formula, space group, system, theory, remark, result, experimental value
BaSrNb2O6, P4/mmm, -, DFT-LDA, -, Fermi-level density of states 0.237 states/eV per atom, -
monoclinic tungsten disulfide (WS₂), "P2₁/c, No. 14", uniaxial [001] strain of -1%, DFT (PBEsol), -, theoretical energy band gap 0.00 eV, "unstrained WS2 (P63/mmc): band gap 1.35 eV (indirect, bulk)"
Cd4S3Te, P3m1, -, DFT (r2SCAN), without LO-TO splitting, highest Γ-point phonon frequency 290 cm-1, -
trigonal WMoSe₂Te₂, "P3m1, No. 156", uniaxial [112̄0] strain of -1.5%, RPBE, -, mh* (harmonic average over directions) 1.259 m₀, -
monoclinic HfSnSi₂O₈, "Pm, No. 6", +3% biaxial strain parallel to (001), AM05, -, electron effective mass m* 0.38 m₀, -
monoclinic indium gallium oxide InGa₃O₆, "Cm, No. 8", +1.5% biaxial strain parallel to (010), DFT (PBE), -, maximum distance from Ga to its first-shell neighbors 2.154 angstrom; out-of-plane strain ε⊥ for the (010) orientation -0.850 %, -
tungsten molybdenum sulfide WMoS₄, -, "sheet, uniaxially strained by +1.5% along a shortest lattice vector, transverse dimensions unchanged", DFT (PBE), -, E_vac − E_VBM 5.78 eV, -
rhombohedral BePbSTe, "R3m, No. 160", uniaxial [112̄0] strain of -2.4%, rev-vdW-DF2, -, ⟨ε⊥⟩ 1.064 %, -
monoclinic titanium orthosilicate (TiSiO₄), "P2₁/c, No. 14", -, PET-OMAD-S (machine-learned potential), -, volume 9.0 Å³/atom, -
monoclinic WC₃O₈, "C2, No. 5", -, DFT (PBEsol), -, E_form -1.05 eV/atom, -
orthorhombic tungsten molybdenum oxide W₂MoO₉, "Cmmm, No. 65", uniaxial [010] strain of +2%, DFT (PBE), -, "strain energy per atom 6.334 meV/atom; σ (uniaxial, tension positive) 6.529 GPa", -
rhombohedral InGaSbAs, "R3m, No. 160", -, revPBE, -, Fermi-level density of states 0.095 states/eV per atom, -
tetragonal titanium chromium carbide TiCrC₂, "P4/mmm, No. 123", in the TiNbC₂ lattice, PET-OMat-S (machine-learned potential), -, lowest zone-center optical phonon frequency (negative if imaginary) -122.0 cm-1, -
1T-titanium ditelluride, -, -2.4% biaxial strain parallel to (0001), r²SCAN+D3(BJ), -, lattice parameter along the a axis 3.688 angstrom; c-axis length 6.694 angstrom; density ρ 6.382 g/cm^3; average nearest-neighbor distance ⟨dNN⟩ 2.747 angstrom; minimum first-shell distance around Ti 2.747 angstrom; maximum distance from Ti to its first-shell neighbors 2.747 angstrom, "unstrained TiTe2 (P-3m1): density 6.28 g/cm³; unstrained TiTe2 (hexagonal, P-3m1): a = 3.77, c = 6.49 Å"
trigonal Sn₂GeSe₆, "P3̄1m, No. 162", +1.2% biaxial strain parallel to (0001), r²SCAN0, -, theoretical minimum direct band gap 2.274 eV, -
trigonal copper indium gallium oxide Cu₂InGaO₄, "P3̄m1, No. 164", -, DFT (r2SCAN), doubtful, mh* (harmonic average over directions) 3.077 m₀, -
trigonal strontium barium fluoride SrBa₂F₆, "P3̄m1, No. 164", sheared by +3.38% between the [0001] and [112̄0] axes, DFT (PBEsol), -, strain energy per atom 1.846 meV/atom; shearing stress (τ) 0.970 GPa, -
rock-salt KCl, Fm-3m, at 4 GPa, optB88-vdW, without LO-TO splitting, highest Γ-point phonon frequency 200 cm-1, KCl (Fm-3m) at ambient pressure: highest zone-centre phonon 145.4 cm⁻¹
zincblende aluminum nitride, -, +1% biaxial strain parallel to (111), DFT (r2SCAN), -, theoretical energy band gap 3.85 eV, "unstrained AlN (zincblende, F-43m): band gap 5.4 eV (298 K)"
monoclinic lithium silver fluoride LiAgF₂, "Cm, No. 8", uniaxial [100] strain of -0.8%, DFT (PBEsol), doubtful: the differences between the cells may be largely numerical noise or rounding, mh* (harmonic average over directions) 3.443 m₀, -
tetragonal Mn-Fe-Ni compound MnFeNi₆, "P4/mmm, No. 123", +1.5% biaxial strain parallel to (100), DFT (PBE), -, c-axis length 7.217 angstrom; density ρ 8.434 g/cm^3; average nearest-neighbor distance ⟨dNN⟩ 2.496 angstrom; minimum first-shell distance around Mn 2.514 angstrom; maximum distance from Mn to its first-shell neighbors 2.572 angstrom, -
tetragonal AuPS₄, "I4̄, No. 82", -, DFT (PBE), -, lowest zone-center optical phonon frequency (negative if imaginary) 78.77 cm-1, -
CuFeCoAu, Pmm2, -0.8% biaxial strain in the (001) plane, DFT (PBE), -, mean density of states in a window of roughly ±0.2 eV centred on EF 0.608 states/eV per atom; mean Fermi speed 4.179 10⁵ m/s; spin polarization ratio near the Fermi energy -46.10 %; max. atomic spin moment ms 2.842 μ_B; strain energy per atom 0.164 meV/atom; half-trace of the in-plane stress tensor (compression negative) -0.301 GPa, -
tetragonal strontium magnesium tungstate (Sr₂MgWO₆), "P4/mbm, No. 127", -, DFT (PBE), doubtful, energy per atom referenced to the I4/m atomic arrangement 186.8 meV/atom, -